Simulation summary

Bi2O2Te in I4/mmm
functional: PBEsol
crystallographic density D<sub>x</sub>: 9.650 g cm⁻³
mean nearest-neighbor separation: 2.549 angstrom
lattice constant a: 3.969 angstrom
unit cell dimension c: 12.62 angstrom
avg. NN distance at the Te site (20 neighbors): 3.645 angstrom
experimental value: a = 3.98, c = 12.7 Å (tetragonal layered)

ordered Sn<sub>0.5</sub>Ge<sub>1.5</sub>SiN<sub>4</sub> in Pm, monoclinic
functional: PBEsol
atomic volume: 12.3 Å3/atom

ordered Zr<sub>0.5</sub>Ti<sub>0.5</sub>Si in Pmn2<sub>1</sub>, orthorhombic, under uniaxial strain of +1.5% in the [100] direction
functional: PBE
lattice constant a: 3.783 angstrom
b-axis lattice constant: 6.727 angstrom
unit cell dimension c: 5.173 angstrom
crystallographic density D<sub>x</sub>: 4.926 g cm⁻³
mean nearest-neighbor separation: 2.557 angstrom
shortest center-to-vertex distance in the Ti coordination polyhedron: 2.602 angstrom

tetragonal CsAuBr3 perovskite
functional: LDA
atomic volume: 29.6 Å3/atom

Ba2ZrHfO6 in P4/mmm
functional: LDA
remark: doubtful
hole conductivity effective mass (directional harmonic mean): 1.156 m_0

beta′-molybdenum(VI) oxide in P2<sub>1</sub>/c, monoclinic, biaxially strained by +1% in the (001) plane, cell otherwise fixed
functional: LDA
theoretical electronic band gap: 1.17 eV
experimental value: unstrained MoO3 (orthorhombic alpha-MoO3, Pnma): band gap 3.2 eV

Ti<sub>6</sub>C<sub>5</sub>N in P-3m1, trigonal
functional: LAK
average DOS within approximately ±0.4 eV of the Fermi level: 0.175 states/eV per atom

AgSiF6 in P-1
functional: WC
remark: doubtful: the average over energy may be far from the value at the Fermi level itself, and can even change the other way
average DOS within approximately ±0.2 eV of the Fermi level: 0.756 states/eV per atom

RbCdI3 in P63mc
functional: r2SCAN
theoretical E<sub>g</sub>^dir: 2.362 eV

4H-elemental silver in P6<sub>3</sub>/mmc, hexagonal, +1.2% (0001) biaxial strain
functional: PBEsol
ε<sub>zz</sub> (z normal to the (0001) plane): -1.000 %

SrTiO3 in P4mm, on the lattice of BaTiO3
functional: GW (G0W0 from LDA)
theoretical electronic band gap: 3.59 eV
experimental value: SrTiO3 (perovskite): band gap 3.2 eV (n-type anode, band-gap light photon energy)

HfZr<sub>2</sub>N<sub>3</sub> in I4/mmm, tetragonal
functional: PET-MAD-S 1.6 (machine-learned potential)
remark: without LO-TO splitting
ω<sub>max</sub>(Γ): 491 cm-1

tin tetrahydride (SnH<sub>4</sub>) in Cmcm, orthorhombic
functional: PBE
remark: doubtful: it includes the strain energy of another functional's geometry
heat of formation: 0.21 eV/atom

TaSi2 in Fm-3m
functional: LDA
density of states at the Fermi energy: 0.820 states/eV per atom
average electron speed at the Fermi level: 5.448 10⁵ m/s

Y<sub>2</sub>LuScO<sub>6</sub> in P3m1, trigonal, P3m1-type order, 10% pairs of dissimilar atoms
functional: SevenNet-l3i5 (machine-learned potential)
relative energy vs. the P3m1 ordering with 20% heteroatomic pairs: -1.343 meV atom⁻¹

Sr<sub>2</sub>AgInO<sub>4</sub> in P4/mmm, tetragonal
functional: PBE
lattice constant a: 4.098 angstrom
unit cell dimension c: 8.620 angstrom
crystallographic density D<sub>x</sub>: 5.298 g cm⁻³
mean nearest-neighbor separation: 2.212 angstrom

VTaO<sub>4</sub> in I4<sub>1</sub>md, tetragonal
functional: PBEsol
magnetization M: 0.33 μ_B/atom

B2 TaRu in Pm-3m
functional: PBEsol
atomic volume: 15.5 Å3/atom
experimental value: volume 16.19 Å³/atom (diffraction)

AlBNP in P-6m2, hexagonal
functional: PBE+D3(BJ)
atomic volume: 14.0 Å3/atom

Ru<sub>2</sub>Co<sub>3</sub>AgAl<sub>6</sub> in P-3m1, trigonal
functional: PBEsol
average DOS within approximately ±0.4 eV of the Fermi level: 0.499 states/eV per atom
near-E<sub>F</sub> spin polarization: -3.47 %
maximum local spin moment: 0.411 μB

ZrWTe4 in P2/m
functional: rev-vdW-DF2
heat of formation: -0.34 eV/atom

CuAsF<sub>4</sub> in Cmmm, orthorhombic, under 6 GPa pressure
functional: PBEsol
remark: doubtful
average DOS within approximately ±0.2 eV of the Fermi level: 0.490 states/eV per atom

InGaO3 in I4/mcm, at 7.5 GPa
functional: r2SCAN
atomic volume: 10.4 Å3/atom
experimental value: InGaO3 (P63/mmc) at ambient pressure: volume 11.42 Å³/atom (diffraction)

PtPb4 in P4/nbm, at 1.5 GPa
functional: PBEsol
lattice constant a: 6.676 angstrom
unit cell dimension c: 5.811 angstrom
crystallographic density D<sub>x</sub>: 13.13 g cm⁻³
mean nearest-neighbor separation: 2.882 angstrom
shortest center-to-vertex distance in the Pb coordination polyhedron: 2.882 angstrom
d<sub>max</sub> from Pb to its first coordination shell: 3.717 angstrom
experimental value: PtPb4 (P4/nbm) at ambient pressure: a = 6.695, c = 6.009 Å (X-ray diffraction)

24R-silicon carbide, +1.5% [1-100]/[0001] shear strain
functional: PBE
E<sub>strained</sub> − E<sub>unstrained</sub>: 1.188 meV atom⁻¹
shear stress σ<sub>s</sub>: 2.414 GPa

smithsonite (ZnCO3) in R-3c
functional: PBE
hole conductivity effective mass (directional harmonic mean): 1.750 m_0

PtPd<sub>2</sub>NiSi<sub>2</sub> in P-4m2, tetragonal, -0.75% (100) biaxial strain
functional: PBEsol
average DOS within approximately ±0.2 eV of the Fermi level: 0.481 states/eV per atom
E<sub>strained</sub> − E<sub>unstrained</sub>: 1.306 meV atom⁻¹
half-trace of the in-plane stress tensor (compression negative): -2.030 GPa

Ba2OTe in R-3m
functional: PBE
B<sub>0</sub>: 40 GPa

SiO2 in P6522
functional: HSE06@PBE
theoretical electronic band gap: 7.42 eV
experimental value: SiO2 (phase not stated): band gap 9.0 eV (300 K)

Zr<sub>6</sub>TiN<sub>7</sub> in R-3m, rhombohedral, +1.5% (0001) biaxial strain
functional: PET-OMat-S (machine-learned potential)
E<sub>strained</sub> − E<sub>unstrained</sub>: 6.428 meV atom⁻¹
half-trace of the in-plane stress tensor (compression negative): 5.753 GPa

ScInGa<sub>2</sub>O<sub>6</sub> in R3, rhombohedral, under uniaxial strain of -1.2% in the [1-100] direction
functional: PBEsol
remark: doubtful
hole conductivity effective mass (directional harmonic mean): 1.892 m_0

Bi<sub>2</sub>RuAlO<sub>6</sub> in Fm-3m, cubic, under 2 GPa pressure
functional: PET-OMat-S (machine-learned potential)
atomic volume: 11.6 Å3/atom